{"compound": "monoclinic Si2GeC3", "space_group": "No. 8", "system": "Cm-ordered, unlike-pair fraction 33%", "method": "DFT-r2SCAN", "relative energy vs. the Cm ordering with 50% heteroatomic pairs [meV/atom]": 6.267}
{"compound": "Co4NiCu3", "space_group": "R-3m", "system": "at 2.5 GPa", "method": "EAM (force field)", "atomic volume [Å^3/atom]": 11}
{"compound": "monoclinic ZrSn2S4Se2", "space_group": "No. 8", "system": "uniaxially strained by +0.8% along [010]", "method": "rev-vdW-DF2", "computed band-gap energy [eV]": 0.3}
{"compound": "tetragonal BaMgSbH", "space_group": "No. 129", "method": "DFT-PBEsol", "remark": "doubtful", "εs": 17}
{"compound": "tetragonal Pt-Ni-Al compound Pt2NiAl3", "space_group": "No. 115", "system": "at 12 GPa", "method": "WC", "atomic volume [Å^3/atom]": 15}
{"compound": "FeMoCo16", "space_group": "C2/m", "method": "EAM (force field)", "atomic volume [Å^3/atom]": 11}
{"compound": "orthorhombic Nb2RuIrO8 (niobium ruthenium iridium oxide)", "space_group": "No. 44", "system": "+1.5% isotropic strain within the (001) plane", "method": "AM05", "electronic DOS in a window of about ±0.4 eV centered on the Fermi energy [states/eV per atom]": 0.327, "electron spin polarization in an energy window around EF [%]": -18.51, "maximum spin magnetic moment on a single atom [μB]": 0.402}
{"compound": "tetragonal Hf-Fe-Zn compound Hf4Fe3Zn", "space_group": "No. 123", "method": "r²SCAN+rVV10", "remark": "doubtful", "electronic DOS in a window of about ±0.2 eV centered on the Fermi energy [states/eV per atom]": 0.299}
{"compound": "tetragonal ZrCoAs (zirconium cobalt arsenide)", "space_group": "No. 129", "system": "using the ZrIrAs cell parameters", "method": "DFT (LDA)", "computed band-gap energy [eV]": 0.0}
{"compound": "rhombohedral Mg3Hg4Se2Te5", "space_group": "No. 160", "system": "uniaxially strained by +1.6% along [0001]", "method": "DFT-r2SCAN", "elastic strain energy [meV/atom]": 1.379, "tension-positive uniaxial stress [GPa]": 0.862}
{"compound": "tetragonal Fe-Pd-Au compound FePd2Au", "space_group": "No. 123", "system": "uud state", "method": "DFT-PBEsol", "magnetization M [μ_B/atom]": 0.3}
{"compound": "InS", "system": "sheet", "method": "DFT-r2SCAN", "average nearest-neighbor distance ⟨dNN⟩ [angstrom]": 2.527, "thickness t measured between outermost atomic centres [angstrom]": 5.141, "a-axis length [angstrom]": 3.880, "average of the 3 shortest interatomic distances from the S site [angstrom]": 2.527}
{"compound": "Ga2B2P3Sb", "space_group": "R3m", "system": "+4.5% biaxial strain in the (0001) plane, other dimensions held", "method": "TASK", "conduction-band effective mass [m_0]": 0.17}
{"compound": "orthorhombic Sr2TaNO3", "space_group": "No. 71", "system": "at 2 GPa", "method": "M11", "computed band-gap energy [eV]": 7.1}
{"compound": "orthorhombic Pt-Ag compound Pt3Ag5", "space_group": "No. 65", "method": "EAM (force field)", "shear modulus (VRH average) [GPa]": 43.60, "Hill-averaged Young's modulus [GPa]": 119.0, "Voigt-Reuss-Hill Poisson ratio ν_VRH": 0.365, "longitudinal wave velocity of the polycrystalline aggregate [km/s]": 3.703, "transverse acoustic velocity vT in polycrystalline form [km/s]": 1.709, "θD from the mean sound velocity [K]": 229.2}
{"compound": "trippkeite CuAs2O4", "method": "rev-vdW-DF2", "magnetization M [μ_B/atom]": 0.1, "expt.": "saturation moment per atom = 0.15 μB (tetragonal trippkeite (schafarzikite type), 1.85 K, SQUID magnetization)"}
{"compound": "tetragonal WZnSi2 (tungsten zinc silicide)", "space_group": "No. 119", "method": "SevenNet-0 (machine-learned potential)", "atomic volume [Å^3/atom]": 14}
{"compound": "cubic YGaCl6 (yttrium gallium chloride)", "space_group": "No. 225", "method": "SevenNet-0 (machine-learned potential)", "bulk elastic modulus [GPa]": 36}
{"compound": "rhombohedral Y-Ir-Pd compound Y2IrPd3", "space_group": "No. 166", "method": "DFT-PBEsol", "atomic volume [Å^3/atom]": 18}
{"compound": "trigonal Ta5NbC3 (tantalum niobium carbide)", "space_group": "No. 157", "method": "PET-OMAD-S (machine-learned potential)", "shear modulus (VRH average) [GPa]": 104.9, "Hill-averaged Young's modulus [GPa]": 272.2, "C11 [GPa]": 409.7, "C12 [GPa]": 111.2, "C13 [GPa]": 141.4, "C33 [GPa]": 404.0}
{"compound": "tetragonal LaIrPdSb2 (lanthanum iridium palladium antimonide)", "space_group": "No. 129", "method": "SCAN", "electronic DOS in a window of about ±0.2 eV centered on the Fermi energy [states/eV per atom]": 0.398}
{"compound": "TaRuW2Mo2", "space_group": "I4/mmm", "method": "DFT-PBEsol", "computed band-gap energy [eV]": 0.0}
{"compound": "rhombohedral Ca2Ni3As (calcium nickel arsenide)", "space_group": "No. 166", "method": "AM05", "electronic DOS in a window of about ±0.2 eV centered on the Fermi energy [states/eV per atom]": 0.573}
{"compound": "monoclinic MnPdSeS3", "space_group": "No. 8", "system": "uniaxially strained by +1.6% along [010]", "method": "rSCAN", "maximum spin magnetic moment on a single atom [μB]": 3.218}